With CHGNet 0.3.0 (machine-learned potential), we obtain for MgCdTe2 (space group P3m1) a volume of 35.3 Å^3/atom.
Calculations on a neutral Bi vacancy in Sr4Au4AsPBi2 (space group Imm2) (24-atom cell, from the pure elements) with SevenNet-0 (machine-learned potential) yield a defect formation energy of 0.77 eV.
With PBEsol, we obtain for the (10-10) surface of rhombohedral ordered CsCl₀.₅Br₀.₅ (space group R-3m, no. 166) (4.4 Å thick film) an E_vac − E_VBM of 5.18 eV.
Calculations on the (100) surface of monoclinic SnGeSi (space group C2/m, no. 12) (H-terminated 12.4 Å slab) with PBEsol yield a conduction band minimum below the vacuum level of 3.95 eV.
With LDA, we obtain for the neutral N self-interstitial (Nᵢ) in rhombohedral Al₂NP (space group R3m, no. 160) ((0001) biaxial strain ε = -1.5% (indexed on the ordered crystal's axes), 28 atoms per cell, elemental reference states) (remark: doubtful: it includes the strain energy of another functional's geometry) a defect formation energy of -0.72 eV.
With PET-OMat-S (machine-learned potential), we obtain for the (100) surface of TiMoAl4 (space group P2/m) (12.2 Å film) a specific surface energy of 1.49 J/m^2.
Calculations on tetragonal ordered Si₀.₅Ge₂.₅N₄ (space group I-4, no. 82) with PBE yield a heat of formation of -0.14 eV/atom.
With PBE, we obtain for the (11-20) surface of trigonal NbTaC (space group P3m1, no. 156) (6.2 Å thick film) a specific surface energy of 3.31 J/m^2.
Calculations on trigonal GaIn₅P₆ (space group P31m, no. 157) with PBE (remark: doubtful) yield a ⟨ε∞⟩ of 11.85 and an orientationally averaged refractive index in the long-wavelength limit of 3.442.
Calculations on the neutral Zr self-interstitial (Zrᵢ) in tetragonal SnZrTe (space group P4/nmm, no. 129) (cell size N_atoms = 24) with PBE yield a displacement d_max of the most displaced host atom of 0.363 Å.
Calculations on a nanosheet of rhombohedral BiSbSe₂Te (space group R3m, no. 160) (2L) with optB88-vdW yield an E_vac − E_VBM of 5.52 eV.
Calculations on the (010) surface of TiTaMo2 (space group Imm2) (8.9 Å film) with PBEsol yield a density of states N(E) averaged over approximately EF ± 0.2 eV of 1.040 states/eV per atom.
With r²SCAN+D3(BJ), we obtain for Na2CO3 (space group C2/m) (remark: doubtful) an orientationally averaged effective hole mass (harmonic average) of 3.046 m₀.
Calculations on monoclinic WCd₂ZnN₄ (space group Pc, no. 7) with LDA (remark: doubtful: it includes the strain energy of another functional's geometry) yield a ΔE_mix vs. Pmn21 Zn₃WN₄ and Pmn21 Cd₃WN₄ of 0.284 meV/atom.
With LDA, we obtain for a neutral Cs vacancy in Cs2HgO2 (space group I4/mmm) (under -2% of biaxial strain in the (001) plane, 25-atom cell) a M_tot per cell of 1 μ_B and a highest spin moment of any atom of 0.098 μ_B.
With PBE+D3(BJ), we obtain for the (010) surface of orthorhombic BiSeI (space group Pnma, no. 62) (8.4 Å thick film) a calculated Eg^dir of 1.969 eV. Experiment gives BiSeI (Pnma) a smallest direct gap of 1.39 eV (film, room-temperature photoluminescence peak).
Calculations on the (110) surface of monoclinic MoWN (space group P2/m, no. 10) (4.9 Å thick film) with PBE yield an E_vac − EF of 4.61 eV.
Calculations on trigonal CSi₃ (space group P3m1, no. 156) with rev-vdW-DF2 yield a density of states N(E) averaged over approximately EF ± 0.4 eV of 0.181 states/eV per atom.
With PBE+D3, we obtain for LiSrAl2InP4 (space group P-42m) a heat of formation of -0.61 eV/atom.
With PBEsol, we obtain for the (110) surface of Heusler InCo₂Fe (space group Fm-3m, no. 225) (6.2 Å thick film) an average distance from each atom to its closest neighbor of 2.479 Å, a z_max − z_min of the slab's atomic positions of 4.896 Å and a shortest interatomic distance of 2.447 Å.
With r²SCAN, we obtain for the (11-20) surface of O3-type CrNaS₂ (5.3 Å thick film) a net magnetization of 0.58 μB per atom.
Calculations on a nanosheet of monoclinic TaHfS₂Te₂ (space group P2/m, no. 10) (1-layer-thick film) with MACE-MPA-0 (machine-learned potential) (remark: doubtful: it includes the strain energy of another functional's geometry) yield a heat of formation of -0.90 eV/atom.
With HSE06, we obtain for the (11-20) surface of Sc2CS (space group P3m1) (5.6 Å film) a conduction band minimum below the vacuum level of 2.07 eV.
Calculations on the (10-10) surface of hexagonal ZrN (space group P6₃/mmc, no. 194) (8.2 Å thick film) with PBEsol yield a specific surface energy of 1.75 J/m^2.